When rhombohedral Ge7Si3 in R3m, no. 160 is calculated with PBEsol, the computed min. direct gap is 0.453 eV. We ran HSE06@PBE on tetragonal InAlP2 in P-4m2, no. 115 (biaxial ε_∥ = -0.8%, (001) plane) and found that its computed min. direct gap is 2.363 eV. Experimentally, Al0.5In0.5P (alloy, F-43m) has a smallest direct gap of 2.69 eV (film, 5 K). We ran LAK on monoclinic Y3Sc4N7 in C2/m, no. 12 (ordered C2/m structure with 43% unlike-atom pairs) and found that its computed min. direct gap is 1.266 eV. We ran PBE on orthorhombic Cs2Se in Pnma, no. 62 (relaxed from P21/c) and found that its computed min. direct gap is 1.959 eV. We ran HSE06+D3(BJ)-ATM on rhombohedral KBiO2 in R-3m, no. 166 and found that its computed min. direct gap is 2.780 eV. When monoclinic TiSiO4 in C2, no. 5 (biaxial ε_∥ = +1%, (001) plane) is calculated with WC, the computed min. direct gap is 3.831 eV. When tetragonal HfZrGe2O8 in I-4, no. 82 (cell parameters taken from HfZrSi2O8) is calculated with PBE, the computed min. direct gap is 4.537 eV. We ran HSE06@PBE on tetragonal GaAlAs2 in P-4m2, no. 115 (biaxial ε_∥ = -4.5%, (001) plane) and found that its computed min. direct gap is 2.171 eV. We ran HSE06 on rhombohedral Sc5AlN6 in R3, no. 146 (cell parameters taken from Ga5AlN6) and found that its computed min. direct gap is 4.608 eV. We ran PBEsol on a nanosheet of SbI3 (isotropic in-plane strain of -1.6%) and found that its computed min. direct gap is 2.323 eV. When GaP (cell parameters taken from InP) is calculated with PBE0, the computed min. direct gap is 1.107 eV. Experimentally, unstrained GaP (phase not stated) has a smallest direct gap of 2.76 eV (first direct optical transition). When ScYN2 in P4/mmm is calculated with RPBE, the computed min. direct gap is 0.171 eV. We ran HSEsol on a nanosheet of AgBiPCl (isotropic in-plane strain of +2%) and found that its computed min. direct gap is 1.334 eV. We ran GW (G₀W₀@PBE) on antifluorite Li2Se and found that its computed min. direct gap is 5.089 eV. When orthorhombic Al8P7As in Pmm2, no. 25 (under uniaxial strain of +1% in the [010] direction) is calculated with PBE, the computed min. direct gap is 1.468 eV. When Ag2TeO3 in C2/m (-3% uniaxial strain along [100]) is calculated with r2SCAN+D4, the computed min. direct gap is 1.318 eV. We ran GW (G₀W₀@PBE) on cubic TiGe in F-43m, no. 216 (remark: doubtful: the step to a band edge, which was taken from another method's bands, may not hold here) and found that its computed min. direct gap is 0.518 eV. When CsTlCl3 in Fm-3m is calculated with PBE0@PBE, the computed min. direct gap is 3.015 eV. When vacancy-ordered double perovskite Rb2TiCl6 (cell parameters taken from K2TiCl6) is calculated with PBE, the computed min. direct gap is 2.146 eV. We ran LDA on tetragonal ScBiO2Se in I4mm, no. 107 and found that its computed min. direct gap is 1.925 eV. When rhombohedral SiC in R3m, no. 160 is calculated with HSE06@PBE, the computed min. direct gap is 2.501 eV. Experiment gives SiC (3C, F-43m) a smallest direct gap of 6.0 eV (298 K). We ran GW (G₀W₀@PBE) on BN in P-6m2 (at 2 GPa) and found that its computed min. direct gap is 6.029 eV. In experiments on BN (hexagonal layered, P63/mmc), the smallest direct gap is 6.36 eV (film, 300 K, photocurrent excitation spectroscopy). When Pb2SiO4 in I4/mmm is calculated with PBE, the computed min. direct gap is 2.131 eV. We ran PBEsol on a nanosheet of CdI2 and found that its computed min. direct gap is 2.657 eV.